Simulation summary

1. InTa7O19 (P-6c2): r²SCAN ε_elec from r2SCAN 5.20
2. calciotantite (CaTa4O11): r²SCAN ε_elec from r2SCAN 4.74
3. ZnAlAsS (Pmm2): r²SCAN ε_elec from r2SCAN 6.89
4. NaInSi2O6 (C2/c): r²SCAN ε_elec from r2SCAN 2.88
5. KTbSe4 (P4/nbm): r²SCAN ε_elec from r2SCAN 6.53
6. Ga2Al2SnSb2Se (Fmm2): r²SCAN ε_elec from r2SCAN 12.74
7. HfS2 (P-3m1): r²SCAN ε_elec from r2SCAN 6.96 [experimental value: electronic permittivity 5.3 (CdI2 type, in the basal plane, 298 K, infrared reflectance)]
8. Pb2TeO5 (C2/c): r²SCAN ε_elec from r2SCAN 5.32
9. CuMg2InSe4 (Cm): r²SCAN ε_elec from r2SCAN 7.46
10. Ba5CrN5 (C2/m): r²SCAN ε_elec from r2SCAN 11.27
11. YSnF7 (P21): r²SCAN ε_elec from r2SCAN 2.15
12. ordered Cd0.5Zn0.5S (P-4m2): r²SCAN ε_elec from r2SCAN 5.49
13. Na2CN2 (C2/m): r²SCAN ε_elec from r2SCAN 2.64
14. V3O7(OH) (P21/m): r²SCAN ε_elec from r2SCAN 4.83
15. Ca3Ga3TaSi2O14 (P321): r²SCAN ε_elec from r2SCAN 3.28
16. Sc2TeSe2 (Immm): r²SCAN ε_elec from r2SCAN 9.80
17. tetragonal BaTiO3 (P4mm): r²SCAN ε_elec from r2SCAN 5.34 [experimental value: electronic permittivity 5.3 (tetragonal perovskite, single crystal, ellipsometry)]
18. Ga2Te3 (Cc): r²SCAN ε_elec from r2SCAN 9.63
19. Li3MoO4 (P-1): r²SCAN ε_elec from r2SCAN 4.79
20. LaCuS2 (P21/c): r²SCAN ε_elec from r2SCAN 8.23
21. defect chalcopyrite CdAl2Te4 (I-4): r²SCAN ε_elec from r2SCAN 7.16
22. Cu2CdGeS4 (I-42m): r²SCAN ε_elec from r2SCAN 8.14
23. LiBC4N4 (P-43m): r²SCAN ε_elec from r2SCAN 2.16
24. BiAl(BO3)2 (C2): r²SCAN ε_elec from r2SCAN 2.97